First-principles data

crystal  symmetry  method  V/N [Å³/atom]  experiment
Zn2BO4H  P2_1, monoclinic  r2SCAN  11.8  -
Pd3Pb  I4/mmm  r2SCAN  16.8  Pd3Pb (Pm-3m): volume = 16.16 Å³/atom (diffraction)